DFT results

tungsten sulfoselenide (WSeS) (P-3m1), sheet, 1-layer slab; optB88-vdW (remark: doubtful); ionization energy 5.4 eV
ordered PbS0.5Se0.5 (P4/mmm), (110) slab, film 6.0 angstroms in thickness; WC; electron affinity 3.1 eV
Si5Sn7 (P3m1), Al-on-Sn substitution (Al_Sn) (site 6 of 7), with 4.76% aluminum; PBE; density of states within about 0.4 eV of the Fermi level 0.183 states/eV per atom
Al6CoCu2Ni (P3m1), Au-on-Cu substitution (Au_Cu) (next to 8 Al and 3 Co), 1/6 substitution; r2SCAN+SOC (remark: doubtful: it includes the strain energy of another functional's geometry); substitution energy -0.3 eV
SnCdSeTe (R3m); rVV10; lattice constant a 4.346 Å; lattice constant c 21.11 Å
Ge2SnTe3 (Cm), Bi-on-Sn substitution (Bi_Sn), 1/4 substitution; PW91 (remark: doubtful: it includes the strain energy of another functional's geometry); substitution energy 0.7 eV
In (Fm-3m), (001) surface, 7.0 Å film; PBE; calculated band gap 0.0 eV; vs lab value: bulk In (I4/mmm): band gap 0 eV (a metal, no gap)
Ag2F5Na3 (Immm), (010) slab, film 4.9 angstroms in thickness; PBE; mean distance to the nearest neighbour 2.379 Å; distance between the film's outermost nuclei 2.704 Å; shortest distance between two atoms 2.339 Å
β-mercury sulfide, (110) slab, film 4.2 angstroms in thickness; PBEsol+D3(BJ); ionization energy 5.6 eV; vs lab value: HgS (phase not stated): ionisation energy 5.9 eV (photoelectric threshold)
NbP (I41md), (110) surface, 10.6 Å film; revPBE; calculated band gap 0.0 eV; vs lab value: bulk NbP (I41md): band gap 0 eV (a metal, no gap)
carbon (C), substitutional N atom (N_C) in a sheet, with 12.5% nitrogen; HSEsol; calculated gap between filled and empty levels 0.000 eV
AgAlCl6Cs2 (Fm-3m), Sn-on-Al substitution (Sn_Al), 1/4 substitution; MACE-MPA-0 (machine-learned potential); substitution energy 1.7 eV
SnPtTe4 (P2/m); TPSS; density of states within about 0.4 eV of the Fermi level 0.393 states/eV per atom
w-boron nitride (P63mc); HSE03; calculated smallest direct gap 9.694 eV; vs lab value: BN (hexagonal (layered), P63/mmc): smallest direct gap 6.42 eV (film, 300 K, photocurrent excitation spectroscopy)
lead selenide (PbSe) (Cmcm), sheet, layer count 3; rev-vdW-DF2; mean distance to the nearest neighbour 2.839 Å; height between the outermost atoms 14.85 Å; mean spacing of the layers 6.001 Å
ilmenite-type ZnSnO3 (R-3), (0001) surface, 4.8 Å film; PBE; surface energy 0.3 J/m²